DFT results

When Mn2FeSn (Ama2) is calculated with MACE-MPA-0 (machine-learned potential), the energy of formation is 0.08 eV per atom. When GaAlAs2 (Pmn21) is calculated with HSE06@PBE, the theoretical band gap is 1.98 eV. When a N atom occupying an O lattice site (next to 3 In and 1 Zn) in CdZnIn4O8 (F-43m) (x_N = 6.25%) is calculated with r²SCAN, the theoretical widest gap near the Fermi level is 0.719 eV and the theoretical gap between filled and empty levels is 0.000 eV. When the (11-20) surface of Ga2Te3 (R-3m) (6.1 Å film) is calculated with PET-OMAD-S (machine-learned potential), the surface energy is 0.42 J/m². When neutral Al on the Pt site (site 4 of 4) in Pt10GaAlP2 (Pmmm) (28-atom simulation cell) is calculated with GGA-PBEsol, the density of states within about 0.4 eV of the Fermi level is 0.327 states/eV per atom. When ordered Mg0.5Zn0.5I2 (P2/m) is calculated with PET-OMAD-S+D3(BJ) (machine-learned potential), the lowest optical phonon at the zone centre (negative if imaginary) is 56.89 cm⁻¹. We ran SCAN on cubic GaSb(110) surface (13.0 Å thick film) (remark: doubtful: it includes the strain energy of another functional's geometry) and found that its surface energy is 0.60 J/m². We ran PBE0@PBE on ordered CdS0.8Se0.2 (Imm2) and found that its theoretical band gap is 2.52 eV. When ordered CdS0.6Se0.4(11-20) surface (R3m) (6.4 Å thick film) is calculated with PBE+D3(BJ), the ionization potential is 5.68 eV. We ran HSEsol on antifluorite Mg2Ge (Fm-3m) and found that its theoretical smallest direct gap is 1.701 eV. When Mg2Ge (Fm-3m) is measured, the smallest direct gap is 1.64 eV. When a neutral H interstitial in wurtzite AlN (P63mc) (36-atom cell) is calculated with r²SCAN, the net spin moment of the cell is 1 μB and the largest spin moment on one atom is 0.300 μB. We ran MS2 on an Al atom occupying a Ge lattice site in Ge2Ti2Te5 (P-3m1) (x_Al = 25%) (remark: doubtful) and found that its density of states within about 0.4 eV of the Fermi level is 0.665 states/eV per atom. We ran GGA-PBEsol on a N atom occupying an O lattice site (site 3 of 5) in ordered Mg0.125Zn0.875O (Amm2) (x_N = 4.17%) and found that its lattice constant a is 3.220 Å, its lattice constant b is 12.87 Å, its lattice constant c is 9.103 Å, its mean distance from the doped site to its 4 nearest neighbours is 1.947 Å and its change in volume per atom is 0.060 %. We ran HSE03 on a freestanding sheet of ZrTiTe3Se (remark: doubtful: the k-points may have missed a band edge, or a crossing of bands) and found that its theoretical band gap is 0.18 eV. We ran r²SCAN on a freestanding sheet of β-GaS (P63/mmc) (2 layers thick) and found that its ionization potential is 6.23 eV. In the lab, GaS (P63/mmc) shows an ionisation energy of 6.5 eV. When Li substituting for Zn in BeZnO2 (P3m1) (1 in 9) is calculated with mBJ, the net spin moment of the cell is 1 μB and the largest spin moment on one atom is 0.130 μB. We ran PBE+D3(BJ) on a neutral interstitial H atom in AgInI4 (P2/m) (24-atom simulation cell) and found that its largest shift of a host atom is 0.550 Å. We ran MACE-MPA-0 (machine-learned potential) on Mg4Ni3 (C2/m) and found that its energy of formation is -0.06 eV per atom. We ran GGA-PBEsol on In4AlAs2Sb3(010) surface (Cm) (6.7 Å thick film) and found that its ionization potential is 4.81 eV. When GaSnTe2(110) surface (P4/mmm) (12.2 Å thick film) is calculated with rev-vdW-DF2 (remark: doubtful: it includes the strain energy of another functional's geometry), the surface energy is 0.29 J/m². We ran r²SCAN on LiCu2F5 (Cmcm) and found that its largest spin moment on one atom is 0.778 μB. When a Ga atom occupying an Al lattice site (next to 9 Al and 5 Ru) in Ru2Al3 (I4/mmm) (x_Ga = 16.7%) is calculated with GGA-PBE, the density of states within about 0.4 eV of the Fermi level is 0.362 states/eV per atom. We ran rSCAN on vacancy-ordered double perovskite Rb2SnCl6 (remark: doubtful: it includes the strain energy of another functional's geometry) and found that its energy of formation is -1.74 eV per atom. Measurements on it find a formation enthalpy of -1529 kJ/mol (powder, 298 K, solution calorimetry). We ran r²SCAN on a neutral Si vacancy in SiO2 (Fddd) (36-atom simulation cell) and found that its theoretical widest gap near the Fermi level is 3.984 eV and its theoretical gap between filled and empty levels is 0.711 eV. Experimentally, undoped SiO2 (phase not stated) has a band gap of 9.0 eV (300 K). We ran rVV10 on a freestanding sheet of W2MoS6 (Cm) (2 layers thick) and found that its mean distance to the nearest neighbour is 2.436 Å, its height between the outermost atoms is 9.390 Å and its mean spacing of the layers is 6.225 Å. We ran GGA-PBEsol on Fe2Co(010) surface (Fmmm) (9.9 Å thick film) and found that its work function is 5.03 eV. We ran BLYP on Al substituting for Zn in Zn2La (Fd-3m) (25% Al) and found that its density of states within about 0.4 eV of the Fermi level is 0.718 states/eV per atom. We ran GGA-PBEsol on NbWTi2O8(001) surface (Immm) (6.8 Å thick film) and found that its density of states within about 0.2 eV of the Fermi level is 0.917 states/eV per atom. When Sc2O3(10-11) surface (R-3c) (8.9 Å thick film) is calculated with rigid-ion Morse (force field), the surface energy is 2.12 J/m². We ran PET-MAD-S 1.6 (machine-learned potential) on the (110) surface of NbC (F-43m) (8.6 Å film) and found that its surface energy is 2.28 J/m². In experiments on NbC (Fm-3m), the mean surface energy is 2.35 J/m². We ran rev-vdW-DF2 on a sheet of BN (P-6m2) (1 layer) and found that its electron affinity is 1.68 eV. In the lab, BN (cubic, F-43m) shows an electron affinity of -0.3 eV. We ran PBE+D3 on Al2GaPAs2 (P1) (remark: doubtful: it includes the strain energy of another functional's geometry) and found that its energy of mixing from Ga3PAs2 and Al3PAs2 in the P3m1 structure is 2.374 meV/atom.